Simulation summary

When Mg3ZnS4 (R-3m) is calculated with PBEsol+D3 (remark: doubtful: it includes the strain energy of another functional's geometry), the enthalpy of formation is -1.41 eV per atom. When the (100) matlockite-type BaFCl surface (6.5 Å film) is calculated with GGA-PBE, the theoretical E_g is 4.55 eV. When indium-site cadmium in ordered In₀.₅Ga₀.₅Te (R-3m, No. 166) (1 in 13) is calculated with PET-MAD-S 1.6 (machine-learned potential), the energy of substitution is -0.08 eV. When zinc-blende ZnS (F-43m, No. 216) is calculated with r2SCAN meta-GGA, the volume is 19.5 Å3/atom. In experiments on ZnS (F-43m), the volume is 19.78 Å³/atom (diffraction). We ran PET-OMat-S (machine-learned potential) on the (010) face of niobium titanium carbide (Nb₂TiC₃) (Immm, No. 71) (8.9 Å film) and found that its γ_surf is 1.26 J/m^2. When rock-salt manganese(II) oxide (Fm-3m, No. 225) is calculated with GGA-PBE (remark: not the ground state), the net magnetization is 2.39 Bohr magnetons per atom. When In₂AlP₂Sb (P-3m1, No. 164) is calculated with PET-MAD-S 1.6 (machine-learned potential), the G_H is 25.39 GPa, the E_Hill is 68.03 GPa, the elastic modulus C11 is 117.5 GPa, the elastic modulus C12 is 56.67 GPa, the elastic modulus C13 is 51.14 GPa and the elastic modulus C33 is 90.91 GPa. When tin-site gallium in Zr₂CSn MAX phase (12.5% Ga) is calculated with LAK, the N(E) within ~0.4 eV of E_F is 0.347 states/eV per atom. When Si₂CGe (P3m1, No. 156) is calculated with MACE-MPA-0 (machine-learned potential) (remark: doubtful: it relaxed to a cell whose proportions differ from the given one's by over 8%), the volume is 14.7 Å3/atom. When the (0001) ordered Hf₀.₂₅Zr₀.₇₅ surface (P6₃/mmc, No. 194) (5.1 Å film) is calculated with GGA-PBEsol, the average nearest-neighbor distance ⟨d_NN⟩ is 2.913 Å, the vertical distance between the film's topmost and bottommost nuclei is 2.324 Å and the shortest interatomic distance is 2.913 Å. When rock-salt lead telluride is calculated with GGA-PBE, the volume is 35.7 Å3/atom. In the lab, PbTe (Fm-3m) shows a volume of 33.73 Å³/atom (diffraction). When a neutral germanium vacancy (next to 4 Si) in ordered Ge₀.₄Si₀.₆ (Cm, No. 8) (30-atom cell) is calculated with revPBE (remark: doubtful), the total spin moment per cell is 0.444 μ_B and the highest spin magnetic moment among all atomic sites is 0.080 μ_B. We ran GGA-PBE on In₂Ga₅P₅As₂ (Cm, No. 8) and found that its cell parameter a is 6.984 Å, its cell parameter along the b axis is 4.032 Å and its c-axis lattice parameter is 23.22 Å. When magnesium tin bromide (MgSn₂Br₆) (P-31m, No. 162) is calculated with PET-OMAD-S (machine-learned potential), the enthalpy of formation is -1.07 eV per atom. When the (101) face of W₂B (ditungsten boride) (I4/mcm, No. 140) (3.6 Å film) is calculated with GGA-PBEsol, the γ_surf is 3.57 J/m^2. We ran GGA-PBEsol on the (0001) surface of 4H-Ge (P63/mmc) (6.6 Å film, hydrogen-capped) and found that its excess energy per unit surface area vs. the bulk and free H₂ molecules is 0.258 J/m^2. We ran WC on neutral titanium on the hafnium site in hafnium titanium nitride (HfTiN) (Cmmm, No. 65) (24-atom cell) and found that its N(E) within ~0.4 eV of E_F is 0.506 states/eV per atom. We ran PBE+D3(BJ) on arsenic-site germanium in SbAsF₆ (Pm, No. 6) (1 in 4) and found that its theoretical maximum bandgap in the neighbourhood of the Fermi energy is 2.861 eV and its theoretical occupied-unoccupied gap is 0.405 eV. We ran PET-OMat-S (machine-learned potential) on cadmium-site antimony in CdZn₃SO₃ (Pm, No. 6) (under +1.5% of biaxial strain in the (001) plane (on the ordered crystal's own axes), 1 in 4) and found that its energy of substitution is 0.78 eV. When a neutral phosphorus vacancy (site 3 of 3) in Ga₅P₃AsSb (Cm, No. 8) (30-atom cell, from the pure elements) is calculated with r2SCAN meta-GGA, the formation energy is 3.58 eV. We ran GGA-PBE on the (11-20) face of aluminum niobium nitride (AlNbN₂) (R-3m, No. 166) (8.6 Å film) and found that its vacuum work function is 3.59 eV. When the (11-20) ordered Sc₀.₅Al₀.₅N surface (R-3m, No. 166) (6.1 Å film) is calculated with SCAN, the valence band maximum below the vacuum level is 4.20 eV. When PdTa₂N₃Br₃ (Cm, No. 8) is calculated with PBE+D3(BJ), the cell parameter a is 12.25 Å, the cell parameter along the b axis is 3.220 Å, the c-axis lattice parameter is 8.901 Å, the volumetric mass density is 7.564 g/cm^3, the average nearest-neighbor distance ⟨d_NN⟩ is 2.144 Å and the conventional-cell β is 110.4 degrees. When a neutral S interstitial in GaAlS3 (P-1) (30-atom cell) is calculated with GGA-PBEsol, the max. displacement of host atoms is 1.004 Å.